First-principles data

tetragonal Ag1 Cl2 Na1 (P4/mmm, No. 123) | PET-OMAD-S (machine-learned potential) | E_form: -1.1 eV per atom
trigonal Al2 Ga3 In1 N6 (P31m, No. 157) | AM05 (remark: doubtful: it includes the strain energy of another functional's geometry) | E_form: -0.8 eV per atom
tetragonal lithium aluminum oxide (P41212, No. 92) | DFT (PBE) (remark: doubtful: it includes the strain energy of another functional's geometry) | E_form: -2.7 eV per atom; vs expt.: formation enthalpy = -1190 kJ/mol (298 K, Kubaschewski's thermochemical tables)
Sn3GeSi8 (Cm) | r2SCAN meta-GGA (remark: doubtful: it includes the strain energy of another functional's geometry) | E_form: 0.1 eV per atom
orthorhombic N6 P2 Sn1 Ti1 (Imm2, No. 44) | r2SCAN meta-GGA | E_form: -0.5 eV per atom
orthorhombic Cd1 Mg1 S3 Zn1 (C2221, No. 20) | DFT-LDA | E_form: -1.0 eV per atom
monoclinic ordered Hg0.25Zn0.75Se (Cm, No. 8) | r2SCAN meta-GGA | E_form: -0.7 eV per atom
orthorhombic Ge1 O8 Sn1 Ti2 (Immm, No. 71) | DFT (PBE) | E_form: -2.3 eV per atom
tetragonal Ge1 N4 Si2 (I-42d, No. 122) | PET-MAD-S 1.6 (machine-learned potential) | E_form: -0.9 eV per atom
RuS2 (Pnnm) | r2SCAN meta-GGA | E_form: -0.7 eV per atom; vs expt.: RuS2 (Pa-3): formation enthalpy = -47 kcal/mol (298 K)
rhombohedral Ge1 S1 Se1 Sn1 (R3m, No. 160) | DFT-LDA (remark: doubtful: it includes the strain energy of another functional's geometry) | E_form: -0.4 eV per atom
monoclinic Cd1 Mg1 Te4 Zn2 (Cm, No. 8) | DFT (PBE) | E_form: -0.6 eV per atom
orthorhombic Ag1 Al3 Ta1 Ti1 (Amm2, No. 38) | PET-MAD-S 1.6 (machine-learned potential) | E_form: -0.2 eV per atom
hexagonal Ag1 Mg2 (P63/mmc, No. 194) | r2SCAN meta-GGA | E_form: 0.2 eV per atom
tetragonal ordered Ga0.2Al0.8P (I-4, No. 82) | DFT (PBE) | E_form: -0.6 eV per atom
monoclinic Hf1 S6 Ta1 Zr1 (Cm, No. 8), two-dimensional structure, 1 ML | PET-OMAD-S (machine-learned potential) (remark: doubtful: it includes the strain energy of another functional's geometry) | E_form: -1.4 eV per atom
orthorhombic ordered Zr0.5Ti0.5S2 (Cmmm, No. 65) | DFT (PBE) (remark: doubtful: it includes the strain energy of another functional's geometry) | E_form: -1.3 eV per atom
monoclinic ordered Hf0.5Zr0.5O2 (P21/c, No. 14) | MACE-MPA-0 (machine-learned potential) | E_form: -3.6 eV per atom
tetragonal Na1 Pb1 (P4/mmm, No. 123) | DFT (PBE) (remark: doubtful: it includes the strain energy of another functional's geometry) | E_form: -0.1 eV per atom; vs expt.: Na1 Pb1 (I41/acd): formation enthalpy = -11 kcal/mol (298 K)
rhombohedral ordered Mg0.75Zn0.25O (R-3m, No. 166) | MACE-MPA-0+D3(BJ) (machine-learned potential) | E_form: -2.6 eV per atom
hexagonal Be1 Si1 Zr1 (P63/mmc, No. 194) | revTPSS (remark: doubtful: it includes the strain energy of another functional's geometry) | E_form: -0.8 eV per atom
Si5GeC6 (P31m) | revPBE (remark: doubtful: it includes the strain energy of another functional's geometry) | E_form: 0.2 eV per atom
trigonal ordered In0.5Ga0.5Bi (P3m1, No. 156) | DFT (PBE) (remark: doubtful: it includes the strain energy of another functional's geometry) | E_form: 0.1 eV per atom
monoclinic Bi1 Sb2 Sc1 Te6 (Pm, No. 6) | PET-OMAD-S+D3(BJ) (machine-learned potential) | E_form: -0.4 eV per atom